Simulation summary

| formula | symmetry | system | method | remark | result | lab value |
|---|---|---|---|---|---|---|
| tetragonal BeZn$_5$Se$_4$Br$_4$ | No. 111 | - | HSEsol | - | theoretical electronic band gap 3.4 eV | - |
| hexagonal WBiSe$_2$ | No. 187 | - | r²SCAN+rVV10 | - | charge-current spin polarization P$_j$ (majority spin positive) 0.00 %; root-mean-square band velocity at E$_F$ 11.34 10⁵ m/s; smallest principal plasma frequency 1.15 eV; resistivity × mean free path (ρλ) 20.4 10⁻¹⁶ Ω m²; best-axis ρλ product 14.0 10⁻¹⁶ Ω m²; resistivity × electron MFP, worst axis 231.7 10⁻¹⁶ Ω m² | - |
| rhombohedral Ni$_2$La$_2$Te | No. 166 | - | DFT-r2SCAN | - | bulk resistivity at room temperature 83 μΩ-cm | - |
| monoclinic HfTe$_2$O$_6$ | No. 14 | temperature: 300 | Boltzmann equation in PET-MAD, on a structure that the potential relaxed and DFT didn't | - | relative coherence contribution to the lattice thermal conductivity at 300 K (BTE, machine-learned potential) 24.00 %; 4-phonon scattering normalised by total scattering for heat-transporting modes at 300 K (phonon Boltzmann equation, MLFF) 19.0 %; Λ$_{50}$ at 300 K (phonon BTE, MLIP) 5.5 nm; a-axis lattice thermal conductivity at 300 K (BTE, machine-learned potential) 1.30 W/(m·K); bb component of the lattice thermal conductivity tensor at 300 K (BTE with MLIP force constants) 1.32 W/(m·K); MLIP-based BTE lattice thermal conductivity along c at 300 K 0.89 W/(m·K) | - |
| trigonal MgLi$_2$Si$_4$Se$_2$S$_2$ | No. 164 | - | r²SCAN+rVV10 with independent particles and HSE06's gap, where absorption reaches 1 per μm | 0.39 eV above the gap | photon energy at which the absorption coefficient reaches 1 μm⁻¹ 1.85 eV | - |
| ZnHf2S4 | P-4m2 | - | DFT-r2SCAN | - | ρ$_{calc}$ 6.50 g/cm3; decomposition energy (negative if stable) 51 meV atom⁻¹; atomization energy per atom 5.21 eV/atom; total DOS at the Fermi energy 0.45 per eV per atom | - |
| tetragonal In$_2$HgSe$_4$ | No. 111 | - | DFT-HSE06 | - | theoretical electronic band gap 1.5 eV | In2HgSe4 (I-4): band gap = 1.45 eV |
| ZnCoS2 | P-4m2 | - | harmonic phonons (r²SCAN, with PBEsol+U's Born charges) | - | min. optical phonon freq. at Γ (DFT-r2SCAN, neg. if imag.) 104 cm-1; max. phonon frequency at q = 0 (r2SCAN, without NAC) 337 cm-1; r2SCAN frequency of the softest cell-doubling mode (imaginary shown as negative) 72 cm-1; largest imaginary phonon frequency (r2SCAN, given as negative, 0 if none) 0 cm-1; maximum phonon frequency (r2SCAN) 356 cm-1; first moment of the normalized r2SCAN phonon density of states 224 cm-1 | - |
| Ge5Sb2Te8 | P-3m1 | - | r²SCAN+rVV10 | - | ρ$_{calc}$ 6.35 g/cm3; decomposition energy (negative if stable) 30 meV atom⁻¹; atomization energy per atom 3.12 eV/atom | Ge5Sb2Te8 (rock-salt type, cubic, Fm-3m): density = 6.34 g/cm³ (single crystal, calculated from X-ray cell, quenched metastable) |
| ScZrTe3 | R3m | - | DFT-r2SCAN | - | root-mean-square band velocity at E$_F$ 3.87 10⁵ m/s; plasma frequency ω$_p$ along a 3.10 eV; plasma frequency ω$_p$ along b 3.10 eV; unscreened plasma frequency along c 0.67 eV | - |
| orthorhombic MgF$_2$ | No. 60 | - | a learned potential, harmonic, on a structure that the potential relaxed and DFT didn't | - | wavenumber of the lowest-lying q = 0 optical phonon computed with an ML potential (negative for an unstable mode) 151 cm-1; highest Γ-point phonon frequency without LO-TO splitting (machine-learning potential) 538 cm-1; lowest phonon frequency at cell-doubling wavevectors from a machine-learning potential (negative if imaginary) 122 cm-1; imaginary soft-mode frequency from an ML potential (most negative value, 0 if none) 0 cm-1; MLIP maximum phonon frequency 640 cm-1; mean phonon frequency ⟨ω⟩ (MLIP) 335 cm-1 | MgF2 (rutile, P42/mnm): highest zone-centre phonon = 511.2 cm⁻¹ (single crystal, 300 K, Raman spectroscopy) |
| tetragonal Al$_3$ZnPd$_4$ (101) | No. 139 | - | DFT-r2SCAN | - | work function Φ 4.4 eV | - |